DFT results

When Cd at the Zn position (Cd_Zn) (site 4 of 4) in monoclinic MgZn₂O₃ [#6] (1/16 substitution) is calculated with HLE16, the calculated largest spacing between adjacent energy levels near the Fermi level is 3.372 eV and the calculated ε(lowest unoccupied) − ε(highest occupied) is 3.372 eV. When MgZn2O3 (alloy, P63mc) is measured, the band gap is 3.99 eV (film, optical transmission).

When a (11-20) slab of hexagonal Zr₃NbC₂N₂ [#187] (7.9 Å thin film) is calculated with PBEsol+DMFT, the maximum dynamically screened moment of a d shell in the paramagnetic state is 0.178 Bohr magnetons, the largest instantaneous d-electron local moment is 1.664 Bohr magnetons and the quasiparticle mass enhancement factor m*/m_b is 1.031.

When a neutral Sn-on-Ge antisite (Sn_Ge) (site 9 of 13) in trigonal Sn₂Ge₁₃Si [#156] (vs. pure elements, 48 atoms/cell) is calculated with GGA-PBEsol, the energy of formation is 0.14 eV.

We ran r²SCAN on Cd at the In position (Cd_In) in pyrochlore indium disilicate (1/8 substitution) and found that its total spin magnetic moment of the cell is 1 Bohr magnetons and its largest local magnetic moment (spin contribution) is 0.104 Bohr magnetons.

We ran HSE on a (10-11) slab of alpha-titanium [#194] (11.0 Å thin film) and found that its calculated band gap is 0.00 eV. Experimentally, bulk Ti (P63/mmc) has a band gap of 0 eV (a metal, no gap).

We ran LDA on a (100) slab of orthorhombic BeHgS₂ [#31] (3.7 Å thin film) and found that its ionization potential is 6.42 eV.

We ran LDA on orthorhombic Al₃Sb₂As [#63] (remark: doubtful: it includes the strain energy of another functional's geometry) and found that its formation enthalpy is -0.09 eV atom⁻¹.

When a (100) slab of tetragonal TmCo₂Ge₂ [#139] (3.9 Å thin film) is calculated with PET-OMat-S (machine-learned potential), the surface energy γ is 1.45 J/m2.

We ran r²SCAN on Sc substituting for Hf in HfIrCu4 [F-43m] (1 in 4) and found that its substitution energy E_sub is 0.26 eV.

We ran PET-OMAD-S (machine-learned potential) on HfRhPdSn [F-43m] and found that its lowest zone-center optical phonon frequency (negative if imaginary) is 67.08 cm-1.

We ran GGA-PBEsol on a (110) slab of tetragonal FeRh₂Al₃ [#123] (8.3 Å thin film) and found that its average nearest-neighbor distance is 2.494 Å, its slab thickness between the outermost nuclei is 6.492 Å and its smallest interatomic separation is 2.420 Å.

We ran r²SCAN on Ba at the La position (Ba_La) in orthorhombic LaScC [#59] (1/12 substitution) and found that its substitution energy E_sub is 0.77 eV.

We ran vdW-DF on a neutral Y-site vacancy (V_Y) in orthorhombic LaYAuSi₃ [#69] (vs. pure elements, 24 atoms/cell) (remark: doubtful: it includes the strain energy of another functional's geometry) and found that its energy of formation is 3.31 eV.

When Fe at the Cu position (Fe_Cu) in tetragonal Pd₂CuIn [#123] (1/8 substitution) is calculated with HSE, the density of states within about 0.4 eV of the Fermi energy is 0.215 states/eV per atom, the DOS spin polarization near E_F is -1.44 %, the total spin magnetic moment of the cell is 3.692 Bohr magnetons and the largest local magnetic moment (spin contribution) is 3.620 Bohr magnetons.

We ran GGA-PBEsol on tetragonal Ta₂NbGa₂ [#127] and found that its elastic stiffness c33 is 295.3 GPa, its elastic stiffness c44 is 146.2 GPa, its ν_VRH is 0.252, its polycrystalline longitudinal sound velocity is 5.360 km/s, its polycrystalline shear wave velocity is 3.086 km/s and its θ_D from elastic constants is 402.6 K.

We ran HSE on a neutral Se-site vacancy (V_Se) in tetragonal Cd₂SSe [#115] (32-site supercell) and found that its average outward movement of the atoms coordinating the defect site is -0.296 Å and its largest host-atom relaxation distance is 0.713 Å.